Computed values

rVV10 gives a neutral C-on-Ge antisite (next to 4 C) in GeSiC (P3m1) (24-atom cell, μi = μi(pure element)) (remark: doubtful: it includes the strain energy of another functional's geometry) an energy of formation of 2.54 eV.
DFT (PBEsol) predicts that Al2BN3 (Cmc21) has an ω_max(Γ) of the simulation cell of 910.4 cm-1 and an energy of mixing ΔE_mix (reference states: AlN and BN, both in space group P63mc) of 151.5 meV/atom.
r2SCAN meta-GGA predicts that a Se dopant on a Sb site (site 2 of 6) in Ga₇AsSb₆ (R3m) (16.7% Se doping) has a N(E) within ~0.4 eV of EF of 0.135 states/eV per atom.
DFT (PBE) gives the (001) surface of NiBi₂ intermetallic (C2/m) (21.8 Å slab) a N(E) within ~0.2 eV of EF of 0.523 states/eV per atom.
DFT (PBE) predicts that the (010) surface of cadmium zinc oxide CdZn₂O₃ (Imm2) (5.1 Å slab) has an electron affinity of 4.84 eV.
vdW-DF-C09 predicts that the (100) surface of orthorhombic SrHfO₃ (Pnma) (8.7 Å slab) (remark: doubtful: it includes the strain energy of another functional's geometry) has a surface formation energy of 1.71 J/m2.
In the lab, GeTe (R3m) shows an electron affinity of 4.2 eV (2e+20 carriers per cm³, from Al-Al2O3-GeTe junction, tunnelling). DFT-LDA gives the (112̄0) surface of alpha-GeTe (R3m) (4.2 Å slab) an electron affinity of 4.44 eV.
AM05 gives O substituting for F (site 1 of 3) in Na3Ag2F5 (Immm) (10% O) a net spin magnetic moment per cell of 0.961 μ_B and a largest on-site spin moment of 0.290 μ_B.
DFT (PBEsol) gives the (112̄0) surface of barium aluminum silicide BaAlSi (P6̄m2) (4.3 Å slab) (remark: doubtful) a N(E) within ~0.2 eV of EF of 1.199 states/eV per atom.
DFT (PBEsol) predicts that the (11-20) surface of Zn2PI (P3m1) (6.0 Å film) has a calculated band gap of 2.08 eV.
r2SCAN meta-GGA predicts that the (110) surface of orthorhombic TiPd martensite (9.6 Å slab) has a workfunction of 4.12 eV.
r2SCAN meta-GGA gives a P dopant on a C site (site 3 of 3) in moissanite-6H (SiC) (1 out of 24) an a of 3.103 Å, a unit-cell edge length c of 15.25 Å, an average nearest-neighbor distance at the 4-coordinate dopant site of 2.162 Å and a volume change per atom of 2.525 %.
PET-MAD-S 1.6 (machine-learned potential) predicts that the (010) surface of monoclinic KO₃Cl (14.0 Å slab) has a surface formation energy of 0.24 J/m2.
HSE06@PBE predicts that MgZn3F8 (Immm) has a calculated band gap of 6.61 eV.
In experiments on Li3As (P63/mmc), the volume is 16.27 Å³/atom (diffraction). AM05 predicts that the lithium arsenide Li₃As (P6₃/mmc) has a mean atomic volume of 16.0 Å³/atom.
Measurements on RbCl (Fm-3m) find an electron affinity of 0.5 eV (film, photoelectric yield with synchrotron radiation). DFT-LDA gives the (001) surface of B1 RbCl (6.7 Å slab) an electron affinity of 1.62 eV.
DFT (PBEsol) predicts that the (110) surface of B2 AgSc (Pm3̄m) (14.4 Å slab) has a workfunction of 3.67 eV.
MS2 gives the hafnium tungsten titanium oxide HfW₂TiO₈ (Pmmm) (remark: doubtful: it includes the strain energy of another functional's geometry) a heat of formation of -2.53 eV per atom.
DFT (PBEsol) predicts that the (100) surface of SnGeO₄ (Pmn2₁) (7.7 Å slab) has a calculated direct band gap of 0.484 eV.
DFT (PBEsol) gives the (100) surface of YCuAsP (P4/nmm) (5.7 Å slab) a N(E) within ~0.2 eV of EF of 0.586 states/eV per atom.
DFT (PBE) gives a neutral Li interstitial in BaS2 (C2/c) (24-atom cell, Ba-rich) (remark: doubtful) an energy of formation of -0.46 eV.
DFT (PBEsol) predicts that the (0001) surface of TaGeSi (P3212) (6.6 Å film) has a nearest-neighbor distance averaged over all atoms of 2.619 Å, a height difference between the highest and lowest nuclei in the film of 4.765 Å and a closest atom–atom distance of 2.535 Å.
DFT (PBEsol) predicts that the (100) surface of tin antimonide SnSb (I4̄m2) (8.9 Å slab) has a N(E) within ~0.2 eV of EF of 0.505 states/eV per atom.
Experiment gives CoC2N2S2 (C2/m) an ordered moment of 3.018 μB (for Co, 1.5 K, powder neutron diffraction). rev-vdW-DF2 predicts that CoC₂N₂S₂ (C2/m) has a largest on-site spin moment of 0.776 μ_B.